Simulation summary

* MnSiO3 (manganese(II) metasilicate) [P21/c]: HSEsol lattice constant a 9.474 Å, lattice constant b 9.237 Å, lattice constant c 5.321 Å, cell angle β 102.46 degrees
* SnMgSrSe4 [Fdd2]: revPBE lattice constant a 22.409 Å, lattice constant b 22.677 Å, lattice constant c 13.683 Å; vs experiment: a = 21.76, b = 21.858, c = 13.406 Å (293 K, diffraction, on the paper's own axes)